Simulation summary

With HSE06 hybrid DFT, we obtain for Hf5ZrO3 (space group #146) a volume of 15.4 Å³ per atom. Calculations on In3GeN (space group #221) (at 12 GPa) with r2SCAN meta-GGA yield a volume of 18.0 Å³ per atom. With GGA-PBEsol, we obtain for ZrCoSi (space group Pnma) (+1.2% biaxial strain in the (010) plane) a volume of 14.6 Å³ per atom. With HSE06 hybrid DFT, we obtain for Y3Co7Pt2 (space group #166) (remark: doubtful) a volume of 16.6 Å³ per atom. Experimentally, InN (P63mc) has a volume of 15.39 Å³/atom (diffraction). Calculations on InN (space group #136) with mBEEF yield a volume of 16.4 Å³ per atom. Calculations on HfMn3Ga8 (space group P3m1) (at 6 GPa) with r2SCAN meta-GGA yield a volume of 15.2 Å³ per atom. Calculations on Sc4Au3Zn (space group #123) with optB88-vdW yield a volume of 19.0 Å³ per atom. Calculations on Nb4AlGa (space group Cmmm) with DFT-LDA yield a volume of 16.5 Å³ per atom. With r2SCAN meta-GGA, we obtain for Ta3Pd2 (space group I4/mmm) a volume of 16.7 Å³ per atom. Calculations on Mg5Zr4 (space group #139) with r2SCAN meta-GGA yield a volume of 22.8 Å³ per atom. Calculations on Ti2TaV3C4 (space group #164) (at 4 GPa) with HISS (remark: doubtful: the cell isn't fully relaxed) yield a volume of 11.2 Å³ per atom. Calculations on CH3F2NOS (space group #2) (-2% biaxial strain in the (100) plane) with r2SCAN+D4 yield a volume of 10.9 Å³ per atom. With GGA-PBEsol, we obtain for TaV5Rh2 (space group #115) a volume of 13.8 Å³ per atom. Calculations on CuIn2SbSe2 (space group #119) with DFT-LDA yield a volume of 26.4 Å³ per atom. Calculations on ZnSnS (space group #156) with MS2 yield a volume of 20.2 Å³ per atom. With r2SCAN meta-GGA, we obtain for CdI3 (space group #5) a volume of 45.5 Å³ per atom.